Relaxed structures from a DFT study of BAs (F-43m) with O on 1.56% of the As sites (5.7×10²⁰ cm⁻³); periodic array of neutral dopants, at the undoped r2SCAN lattice

They can include metastable forms, forms that only their symmetry keeps from distorting, and reference structures, such as a clean host or a free molecule. Many lattices were held, and may come from another functional.

A doped cell (63 As, 64 B and 1 O atoms, net moment 1 μB), relaxed in r2SCAN on the undoped crystal's lattice:
128
Lattice="0 9.5689 9.5689 9.5689 0 9.5689 9.5689 9.5689 0" pbc="T T T"
B 4.777 4.792 0.022
As 1.175 1.164 1.173
As 3.571 3.581 1.204
As 5.988 5.998 1.204
As 8.405 8.394 1.173
B 4.776 2.391 2.396
B 2.343 4.736 2.403
B 7.177 4.792 2.396
B 4.833 7.225 2.403
O 8.373 10.765 2.92
As 3.577 1.192 3.586
As 1.081 3.474 3.579
As 5.977 3.592 3.586
As 3.588 5.981 3.583
As 8.377 5.992 3.586
As 10.763 8.375 3.582
As 6.095 8.488 3.579
B 7.175 2.394 4.779
B 4.78 4.788 4.779
B 9.571 4.79 4.781
B 2.396 7.173 4.779
B 7.188 7.2 4.778
B 11.966 7.172 4.794
B 4.807 9.58 4.778
B 14.348 9.567 4.781
B 11.938 11.95 4.778
B 9.558 14.33 4.778
B 9.727 9.411 4.968
As 5.976 1.197 5.972
As 3.573 3.586 5.963
As 8.372 3.593 5.972
As 1.194 5.965 5.963
As 5.982 5.996 5.963
As 10.764 5.981 5.987
As 3.604 8.375 5.963
As 8.368 8.367 6.008
As 13.157 8.374 5.987
As 5.975 10.76 6.008
As 10.771 10.77 6.008
As 8.378 13.163 6.008
B 4.772 2.396 7.158
B 2.389 4.781 7.169
B 7.173 4.796 7.158
B 11.96 4.783 7.185
B 4.787 7.18 7.169
B 9.576 7.162 7.207
B 14.354 7.178 7.185
B 7.18 9.572 7.199
B 11.975 9.562 7.207
B 4.77 11.968 7.207
B 9.566 11.958 7.199
B 7.169 14.367 7.207
As 5.967 3.602 8.335
As 1.21 8.359 8.335
As 8.373 1.196 8.354
As 10.76 3.583 8.374
As 3.588 5.981 8.362
As 8.367 5.968 8.383
As 13.157 5.981 8.381
As 5.977 8.369 8.38
As 10.771 8.367 8.393
As 15.555 8.378 8.374
As 3.576 10.759 8.383
As 8.373 10.765 8.392
As 13.17 10.771 8.383
As 5.975 13.163 8.393
As 10.768 13.161 8.38
As 8.379 15.562 8.383
B 7.151 2.417 9.515
B 11.945 2.387 9.578
B 4.783 4.786 9.557
B 9.564 4.768 9.578
B 2.394 7.175 9.557
B 7.175 7.172 9.575
B 11.968 7.169 9.591
B 16.751 7.193 9.578
B 4.78 9.567 9.575
B 9.572 9.566 9.584
B 14.37 9.574 9.578
B 7.174 11.964 9.584
B 11.965 11.963 9.575
B 9.57 14.358 9.575
As 8.341 3.568 10.742
As 15.57 10.797 10.742
As 5.975 5.976 10.764
As 10.758 5.964 10.773
As 3.584 8.367 10.764
As 8.371 8.367 10.772
As 13.174 8.38 10.773
As 5.975 10.763 10.772
As 10.77 10.767 10.772
As 8.374 13.162 10.772
As 13.162 13.163 10.764
As 10.771 15.554 10.764
B 17.001 9.824 11.923
B 18.883 11.706 11.923
B 7.176 4.778 11.953
B 9.568 7.169 11.965
B 2.386 9.568 11.953
B 7.174 9.566 11.965
B 11.969 9.57 11.965
B 9.571 11.963 11.965
B 14.36 11.962 11.953
B 11.964 14.357 11.959
B 14.35 16.742 11.959
B 9.57 16.752 11.953
As 8.369 5.969 13.155
As 5.976 8.368 13.157
As 10.768 8.369 13.155
As 8.373 10.765 13.157
As 13.169 10.769 13.155
As 10.769 13.162 13.157
As 15.552 13.155 13.151
As 13.157 15.549 13.159
B 9.571 9.567 14.348
B 11.967 11.963 14.35
B 16.744 16.74 14.35
B 14.349 14.358 14.363
B 16.588 12.119 14.537
As 8.373 8.368 15.541
As 10.769 10.765 15.541
As 13.157 13.156 15.555
As 15.551 15.549 15.555
B 9.573 7.165 16.727
B 7.176 9.568 16.734
B 11.973 9.565 16.727
B 9.569 11.962 16.734
B 9.594 9.544 19.084

A doped cell (63 As, 64 B and 1 O atoms, net moment 1 μB), relaxed in r2SCAN on the undoped crystal's lattice:
128
Lattice="0 9.5689 9.5689 9.5689 0 9.5689 9.5689 9.5689 0" pbc="T T T"
B 2.359 2.389 0.037
B 7.18 7.21 0.037
As 3.581 3.581 1.204
As 5.988 5.988 1.204
As 1.112 1.177 1.266
As 8.392 8.457 1.266
B 4.781 2.388 2.396
B 2.359 4.748 2.396
B 7.181 4.788 2.396
B 4.821 7.21 2.396
B 9.575 7.193 2.41
B 11.945 9.563 2.41
O 8.077 11.06 3.293
As 3.581 1.192 3.592
As 1.112 3.518 3.608
As 5.979 3.59 3.589
As 3.587 5.982 3.594
As 8.377 5.988 3.592
As 10.789 8.349 3.617
As 6.051 8.457 3.608
B 7.175 2.393 4.785
B 4.783 4.786 4.784
B 9.572 4.785 4.787
B 7.194 7.193 4.791
B 14.352 9.566 4.787
B 11.945 11.943 4.791
B 9.722 9.415 4.938
As 6.051 10.746 5.897
As 8.392 13.087 5.897
As 5.977 1.198 5.98
As 3.575 3.589 5.97
As 8.371 3.592 5.98
As 1.191 5.982 5.975
As 5.98 5.994 5.97
As 10.776 5.966 5.992
As 8.401 8.349 6.005
As 3.587 8.378 5.975
As 13.172 8.361 5.992
As 10.789 10.736 6.005
B 4.821 11.958 7.144
B 7.18 14.317 7.144
B 7.175 0.003 7.177
B 4.775 2.396 7.168
B 9.566 2.393 7.177
B 2.385 4.788 7.17
B 7.173 4.794 7.168
B 9.581 7.146 7.207
B 4.781 7.184 7.17
B 7.194 9.563 7.16
B 11.992 9.557 7.207
B 9.575 11.943 7.16
As 5.963 3.605 8.349
As 8.366 1.203 8.372
As 10.76 3.58 8.385
As 3.578 5.991 8.363
As 8.371 5.964 8.389
As 13.164 5.974 8.38
As 1.191 8.378 8.371
As 5.98 8.383 8.359
As 10.776 8.361 8.387
As 15.558 8.377 8.385
As 3.587 10.76 8.372
As 8.377 10.761 8.365
As 13.173 10.767 8.389
As 5.988 13.149 8.365
As 10.755 13.158 8.359
As 8.378 15.551 8.372
B 7.152 2.417 9.54
B 9.567 0.002 9.567
B 4.771 4.798 9.556
B 9.566 4.767 9.587
B 2.385 7.184 9.566
B 7.173 7.185 9.559
B 11.971 7.166 9.585
B 4.783 9.569 9.567
B 9.572 9.566 9.568
B 14.371 9.571 9.587
B 7.181 11.957 9.566
B 11.953 11.965 9.559
B 4.789 14.349 9.573
B 9.569 14.355 9.567
As 5.963 6.004 10.748
As 13.134 13.174 10.748
As 8.328 3.591 10.763
As 10.76 5.969 10.774
As 3.575 8.383 10.765
As 8.371 8.374 10.761
As 13.169 8.377 10.774
As 5.979 10.765 10.763
As 10.764 10.767 10.761
As 15.547 10.81 10.763
As 8.373 13.159 10.763
As 10.755 15.563 10.765
B 7.152 4.813 11.936
B 14.325 11.986 11.936
B 4.775 7.185 11.958
B 9.566 7.176 11.96
B 7.175 9.569 11.96
B 11.961 9.572 11.96
B 9.569 11.962 11.96
B 11.953 14.363 11.958
B 16.85 9.847 12.065
B 18.859 11.857 12.065
As 8.366 5.981 13.15
As 13.157 10.772 13.15
As 15.547 13.16 13.112
As 5.977 8.374 13.155
As 10.763 8.374 13.155
As 8.372 10.766 13.156
As 10.764 13.161 13.155
As 13.173 15.533 13.155
B 16.85 11.857 14.075
B 7.175 7.176 14.35
B 11.961 11.962 14.35
B 9.567 4.786 14.351
B 11.958 7.179 14.352
B 9.567 9.571 14.352
B 14.351 9.571 14.351
B 14.371 14.336 14.351
B 11.992 16.715 14.365
As 8.37 8.374 15.548
As 10.763 10.768 15.548
As 13.169 13.149 15.545
As 15.558 15.538 15.545
B 9.568 7.179 16.743
B 11.958 9.57 16.743
B 11.971 14.337 16.756
B 14.369 16.735 16.756
